crystal, space group, system, method, longitudinal speed of sound in a polycrystal [km/s], transverse speed of sound in a polycrystal [km/s], elastic Debye temperature [K], observed
cubic Ti₆PdSn, #200, -, DFT (PBEsol), 5.710, 2.983, 391.4, -
cubic Nb₆BiSb, #200, -, DFT (PBEsol), 5.376, 2.856, 360.5, -
monoclinic TaVMoP₃, #8, -, DFT (PBEsol), 6.887, 4.024, 548.1, -
tetragonal BaRa₂PbF₈, #123, -, DFT (PBEsol), 3.727, 1.867, 231.2, -
tetragonal Mn₂PtGe, #123, -, DFT (PBEsol), 4.928, 2.609, 367.9, -
monoclinic ordered In₀.₅Ga₀.₅As₀.₂₅P₀.₅Sb₀.₂₅, #3, -, PET-OMat-S (machine-learned potential), 4.406, 2.505, 277.7, -
cubic LiYPdSn, #216, -, PET-OMat-S (machine-learned potential), 4.473, 2.502, 309.6, -
orthorhombic Ga₅BP₆, #25, -, DFT (PBEsol), 6.509, 3.836, 478.7, -
cubic Co₇Ge, #225, -, MACE-MPA-0 (machine-learned potential), 5.896, 3.087, 460.3, -
cubic W₇Ge, #200, -, MACE-MPA-0 (machine-learned potential), 5.039, 2.353, 314.5, -
cubic Sc₃Pb, #221, -, PET-OMat-S (machine-learned potential), 3.933, 2.205, 253.9, -
pyrite-type ruthenium dioxide, -, -, PET-OMAD-S (machine-learned potential), 7.974, 4.439, 699.2, "RuO2 (P42/mnm): Debye temperature 587 K (single crystal, calorimetric, T^3 term of specific heat)"
orthorhombic B₄PAs₂Sb, #25, -, r2SCAN meta-GGA, 7.793, 5.039, 680.2, -
CoNi2, I4/mmm, -, DFT (PBEsol), 6.505, 3.594, 546.4, -
cubic Mo₆AlSn, #200, -, r2SCAN meta-GGA, 6.489, 3.601, 474.9, -
L21 ZrCu₂In, -, under an applied pressure of 4 GPa, PET-OMAD-S (machine-learned potential), 4.830, 2.429, 325.5, -
cubic ordered Nb₃Te₀.₅Se₀.₅, #200, -, r2SCAN meta-GGA, 5.662, 3.086, 393.6, -
orthorhombic Ta₂VIr₃Rh₃Zn₃, #44, -, DFT (PBEsol), 5.162, 2.617, 361.7, -
cubic NbNiAl, #216, -, DFT (PBEsol), 6.605, 3.669, 487.1, -
orthorhombic ordered Ga₀.₂Al₀.₈P₀.₂As₀.₈, #44, -, HSE06 hybrid DFT, 6.087, 3.506, 411.1, -
cubic Fe₂CoGe, #216, -, PET-OMat-S (machine-learned potential), 6.003, 3.122, 458.6, -
cubic Ga₄As₃Bi, #215, -, DFT (PBEsol), 4.226, 2.417, 274.3, -
tetragonal ordered Mg₀.₅Cd₂.₅Ir₂Ag, #139, -, DFT (PBEsol), 3.908, 1.804, 237.6, -
rhombohedral Ca₃Zn₃BiSb₂H₃, #146, -, DFT-LDA, 4.176, 2.438, 303.6, -